Simulation summary

| Crystal | Space group | Case | Functional | Remark | Result | experimental value |
|---|---|---|---|---|---|---|
| Cs3RbNa2BiAs | P3m1, trigonal | - | r²SCAN | - | calculated energy band gap 0.44 eV | - |
| C7H5P | Pc, monoclinic | -0.5% uniaxial strain along [010] | HSE06+D3 | doubtful: the cell may not be fully relaxed | calculated energy band gap 3.84 eV | - |
| CoPdSi2 | P4mm, tetragonal | - | MACE-MPA-0 (machine-learned potential) | - | polycrystalline shear modulus in the Voigt-Reuss-Hill approximation 42.71 GPa; Hill Young's modulus E_H 117.3 GPa; C11 175.1 GPa; C12 163.2 GPa; C13 112.8 GPa; C33 262.7 GPa | - |
| Zr3ZnN2 | P63/mmc, hexagonal | - | GGA-PBEsol | - | average DOS within approximately ±0.4 eV of the Fermi level 0.471 states/eV per atom | - |
| C13H10N4O5 | C2, monoclinic | +3% biaxial strain in the (010) plane, other dimensions held | r2SCAN+D3(BJ)-ATM | - | effective mass of electrons 4.00 m0 | - |
| Fe3GaAl2 | P4/mmm, tetragonal | - | LDA | doubtful | magnetic moment per atom 0.32 μ_B/atom | - |
| In4Al3Sb2As5 | R3m, rhombohedral | -1.6% biaxial strain in the (10-10) plane | GGA-PBEsol | - | E(ε) − E(0) 4.360 meV per atom; mean biaxial stress (tension positive) -1.664 GPa | - |
| Co3PdNi2 | Amm2, orthorhombic | - | PET-OMat-S (machine-learned potential) | - | E_form 0.03 eV per atom | - |
| Co2NiPtAl4 | Pmm2, orthorhombic | - | optB88-vdW | - | magnetic moment per atom 0.14 μ_B/atom | - |
| Y2Au5P2 | P4/mmm | - | r2SCAN+rVV10 | - | E_form -0.54 eV per atom | - |
| CsMnOSe | P4/nmm, tetragonal | on the lattice of TlMnOSe | r²SCAN | - | nearest-neighbor distance averaged over all atoms 2.382 Å; average distance from the Cs site to its 8 nearest neighbors 3.086 Å | - |
| Cu2GeSSe2 | Cmc21, orthorhombic | +3.38% shear strain between [100] and [010] | r²SCAN | - | E(ε) − E(0) 2.257 meV per atom; shear stress τ 1.040 GPa | - |
| CaPbHgO2Cl2 | Cm | - | r²SCAN | - | bulk elastic modulus 48 GPa | - |
| AlGaSe2 | Cm, monoclinic | on the lattice of AlGaTe2 | r2SCAN+D3(BJ) | - | m_h* (harmonic average over directions) 0.725 m0 | - |
| Lu3ScHfN4 | Cm | +4.5% shear strain between [010] and [100] | GGA-PBEsol | - | calculated energy band gap 0.00 eV | - |
| Hf4TaC5 | I4/m, tetragonal | - | GGA-PBEsol | - | average DOS within approximately ±0.2 eV of the Fermi level 0.186 states/eV per atom | - |
| CoRu2Pd3 | R32, rhombohedral | - | GGA-PBEsol | - | cell volume per atom 13.5 Å^3/atom | - |
| SeO2 | P212121 | +2.4% shear strain between [100] and [001] | rev-vdW-DF2 | doubtful | m_h* (harmonic average over directions) 3.733 m0 | - |
| Sc2AuIn3 | P3m1, trigonal | - | GGA-PBEsol | - | cell volume per atom 21.7 Å^3/atom | - |
| Gd6TaO12 | R-3, rhombohedral | - | MACE-MPA-0 (machine-learned potential) | - | polycrystalline shear modulus in the Voigt-Reuss-Hill approximation 60.89 GPa; Hill Young's modulus E_H 160.4 GPa; C11 229.5 GPa; C12 114.6 GPa; C13 93.84 GPa; C33 249.6 GPa | - |
| WFeB2 | Pnma | - | r²SCAN | - | average DOS within approximately ±0.4 eV of the Fermi level 0.429 states/eV per atom | - |
| MgCdSi2As4 | Aem2 | - | r2SCAN+D4 | doubtful: it includes the strain energy of another functional's geometry | total energy with respect to the I-4-ordered phase 51.69 meV per atom | - |
| InGa4PAs4 | R3m, rhombohedral | at 4 GPa | GGA-PBEsol | - | effective mass of electrons 0.05 m0 | - |
| demicheleite-(Br) (BiSBr) | - | - | GLLB-SC | - | effective mass of electrons 0.49 m0 | - |
| TiFe2In | P4/mmm, tetragonal | spins up-down-up-down | r²SCAN | - | magnetic moment per atom 0.00 μ_B/atom | - |
| V3B4 | Immm, orthorhombic | - | GGA-PBEsol | - | cell volume per atom 8.3 Å^3/atom | volume 8.62 Å³/atom (295 K, diffraction) |
| HgSc4P4Te | R3m | - | MS0 | - | E_form -1.03 eV per atom | - |
| stannite-type Cu2CdSnTe4 | - | +3% uniaxial strain along [100] | r2SCAN0 | - | calculated energy band gap 1.35 eV | - |
| ZnCdTe2 | P-4m2 | +3% uniaxial strain along [110], other dimensions held | LDA | - | calculated energy band gap 0.46 eV | - |
| Ir3Si4 | C2/m, monoclinic | - | r²SCAN | - | E_form -0.50 eV per atom | - |
| CaFeGe2 | Cmcm, orthorhombic | - | GGA-PBEsol | - | cell volume per atom 18.4 Å^3/atom | - |
| fergusonite YTaO4 | C2/c, monoclinic | - | LAK | - | calculated energy band gap 4.79 eV | band gap 5.0 eV (transmittance) |